MgZn<sub>5</sub>S<sub>6</sub> (#21) was studied in HSE06, where its optical absorption threshold at 10 per micron equals 4.818 eV, its reflectance at 589 nm equals 15.55 %, its optical constant n at 589 nm equals 2.302, its extinction coefficient k at 589 nm equals 0.000, its optical constant n at 193 nm equals 3.143 and its extinction coefficient k at 193 nm equals 0.839.

Within mTASK, Ge<sub>5</sub>STe<sub>4</sub> (#166) is found to have an optical absorption threshold at 10 per micron of 0.729 eV, a reflectance at 589 nm of 75.76 %, an optical constant n at 589 nm of 4.533, an extinction coefficient k at 589 nm of 6.647, an optical constant n at 193 nm of 0.504 and an extinction coefficient k at 193 nm of 1.371.

La<sub>3</sub>FeO<sub>6</sub> (#36) was studied in LC-ωPBE, where its optical absorption threshold at 10 per micron equals 10.64 eV, its reflectance at 589 nm equals 6.698 %, its optical constant n at 589 nm equals 1.698, its extinction coefficient k at 589 nm equals 0.000, its optical constant n at 193 nm equals 1.791 and its extinction coefficient k at 193 nm equals 0.000.

Li<sub>2</sub>SrGeSe<sub>4</sub> (#121) (under 1.5 GPa pressure) was studied in HSE06, where its optical absorption threshold at 10 per micron equals 3.873 eV, its reflectance at 589 nm equals 17.55 %, its optical constant n at 589 nm equals 2.442, its extinction coefficient k at 589 nm equals 0.000, its optical constant n at 193 nm equals 2.663 and its extinction coefficient k at 193 nm equals 1.774.

Within evGW0@r²SCAN, hafnium germanate (HfGeO<sub>4</sub>) (#12) (lattice parameters set to TiGeO<sub>4</sub> values) is found to have an optical absorption threshold at 10 per micron of 7.252 eV, a reflectance at 589 nm of 9.056 %, an optical constant n at 589 nm of 1.861, an extinction coefficient k at 589 nm of 0.000, an optical constant n at 193 nm of 2.136 and an extinction coefficient k at 193 nm of 0.000.

CsSrBi (#129) (under 2 GPa pressure) was studied in HSEsol, where its optical absorption threshold at 10 per micron equals 2.175 eV, its reflectance at 589 nm equals 30.25 %, its optical constant n at 589 nm equals 3.399, its extinction coefficient k at 589 nm equals 0.373, its optical constant n at 193 nm equals 1.056 and its extinction coefficient k at 193 nm equals 1.208.

Measurements on unstrained Ag3PO4 (P-43n) find a refractive index of 1.975 (powder, at 589 nm, grain immersion in index oils). Ag3PO4 (P-43n) (+2.25% biaxial strain in the (001) plane, other dimensions held) was studied in r2SCAN, where its optical absorption threshold at 10 per micron equals 4.004 eV, its reflectance at 589 nm equals 12.63 %, its optical constant n at 589 nm equals 2.099, its extinction coefficient k at 589 nm equals 0.068, its optical constant n at 193 nm equals 1.946 and its extinction coefficient k at 193 nm equals 1.058.

CuCd<sub>2</sub>InS<sub>4</sub> (#8) was studied in r2SCAN, where its optical absorption threshold at 10 per micron equals 2.460 eV, its reflectance at 589 nm equals 21.20 %, its optical constant n at 589 nm equals 2.673, its extinction coefficient k at 589 nm equals 0.278, its optical constant n at 193 nm equals 2.241 and its extinction coefficient k at 193 nm equals 1.450.

calcium hydride fluoride (CaHF) (#216) was studied in HSE06, where its optical absorption threshold at 10 per micron equals 6.567 eV, its reflectance at 589 nm equals 5.342 %, its optical constant n at 589 nm equals 1.601, its extinction coefficient k at 589 nm equals 0.000, its optical constant n at 193 nm equals 2.186 and its extinction coefficient k at 193 nm equals 0.009.

As measured, Cd2SeS (alloy, P63mc) has a refractive index of 2.35 (film, transmission). Cd<sub>2</sub>SeS (#26) was studied in GW (G0W0 from PBEsol), where its optical absorption threshold at 10 per micron equals 3.107 eV, its reflectance at 589 nm equals 19.87 %, its optical constant n at 589 nm equals 2.586, its extinction coefficient k at 589 nm equals 0.223, its optical constant n at 193 nm equals 2.363 and its extinction coefficient k at 193 nm equals 1.134.

Within PBEsol, Zn<sub>3</sub>S<sub>2</sub>Se (#115) is found to have an optical absorption threshold at 10 per micron of 3.104 eV, a reflectance at 589 nm of 23.18 %, an optical constant n at 589 nm of 2.847, an extinction coefficient k at 589 nm of 0.158, an optical constant n at 193 nm of 1.984 and an extinction coefficient k at 193 nm of 2.151.

BiNbO4 (C2/c) was studied in LAK (remark: doubtful: this method may have relaxed the cell to another structure than the given one), where its optical absorption threshold at 10 per micron equals 3.738 eV, its reflectance at 589 nm equals 17.95 %, its optical constant n at 589 nm equals 2.470, its optical constant n at 193 nm equals 2.489 and its extinction coefficient k at 193 nm equals 1.452.